DFT (r2SCAN) run on ordered Sn0.5Si0.5O2 [Cmmm, orthorhombic], +1.6% axial strain in the [100] direction finished: average volume per atom = 10.0 Å3/atom
PBE+D3(BJ) run on ordered In0.5Ga0.5S [P-3m1, trigonal], +0.75% (0001) biaxial strain finished: average volume per atom = 24.1 Å3/atom
DFT (r2SCAN) run on tantalum tetratelluride [P4/mcc, tetragonal] finished: average volume per atom = 30.3 Å3/atom; vs experiment: TaTe4 (P4cc): volume 28.89 Å³/atom (diffraction)
DFT (PBE) run on NiAs-type MnO [P63/mmc] finished: average volume per atom = 10.9 Å3/atom; vs experiment: MnO (Fm-3m): volume 10.99 Å³/atom (diffraction)
PET-MAD-S 1.6 (machine-learned potential) run on GaInO3 [R-3, rhombohedral], -1.2% (0001) biaxial strain finished: average volume per atom = 11.0 Å3/atom; vs experiment: unstrained GaInO3 (P63/mmc): volume 11.42 Å³/atom (diffraction)
DFT (PBE) run on AlZn [R-3m, rhombohedral] finished: average volume per atom = 15.9 Å3/atom
DFT (PBEsol) run on Co2HfSi2 [I4/mmm, tetragonal] finished: average volume per atom = 13.1 Å3/atom
DFT (PBE) run on CDP [P2_1, monoclinic] finished: average volume per atom = 15.5 Å3/atom; vs experiment: volume 14.64 Å³/atom (diffraction)
DFT (PBE) run on Ge2HfNiSi2 [F222, orthorhombic] finished: average volume per atom = 15.7 Å3/atom
DFT (PBE) run on LiMoN2 [R3m, rhombohedral], +2% (10-10) biaxial strain finished: average volume per atom = 10.0 Å3/atom
DFT (PBE) run on GeMg2O6Sn [R3, rhombohedral] finished: average volume per atom = 10.7 Å3/atom
MACE-MPA-0 (machine-learned potential) run on ClNi3PY2 [R3m, rhombohedral], +1% axial strain in the [0001] direction (remark: doubtful: it relaxed to a cell whose proportions differ from the given one's by over 8%) finished: average volume per atom = 17.9 Å3/atom
DFT (PBE) run on WS3 [P6/mmm], at 8 GPa finished: average volume per atom = 25.4 Å3/atom
rigid-ion Morse (force field) run on titania [P3_121, trigonal], +0.5% axial strain in the [11-20] direction finished: average volume per atom = 19.2 Å3/atom; vs experiment: unstrained TiO2 (P42/mnm): volume 10.41 Å³/atom (diffraction)
PBE+U run on Gd3Ge3Os2 [Cmcm, orthorhombic] finished: average volume per atom = 20.9 Å3/atom
DFT (PBEsol) run on Nb2AsP [Cm], +2% uniaxial strain along [001] finished: average volume per atom = 16.4 Å3/atom
DFT (LDA) run on AlB3P4 [Imm2, orthorhombic] finished: average volume per atom = 16.9 Å3/atom
DFT (PBEsol) run on Al2MnNi3 [P4/mmm, tetragonal], -0.75% axial strain in the [100] direction finished: average volume per atom = 11.7 Å3/atom
DFT (PBE) run on FeMn [Pm-3m, cubic] finished: average volume per atom = 11.1 Å3/atom
DFT (PBE) run on rock-salt indium(III) nitride [Fm-3m, cubic] finished: average volume per atom = 13.0 Å3/atom; vs experiment: InN (P63mc): volume 15.39 Å³/atom (diffraction)
SevenNet-l3i5 (machine-learned potential) run on rutile-type cobalt difluoride, -0.8% (001) biaxial strain finished: average volume per atom = 12.1 Å3/atom; vs experiment: unstrained CoF2 (P42/mnm): volume 11.68 Å³/atom (293 K, diffraction)
AM05 run on B2Te5 [I4/m] finished: average volume per atom = 26.2 Å3/atom
DFT (PBE) run on AlGaO3 [R-3, rhombohedral], +1.5% (0001) biaxial strain finished: average volume per atom = 9.6 Å3/atom
PET-OMAD-S (machine-learned potential) run on FePdSi4 [R-3m, rhombohedral], -1.5% (0001) biaxial strain finished: average volume per atom = 13.9 Å3/atom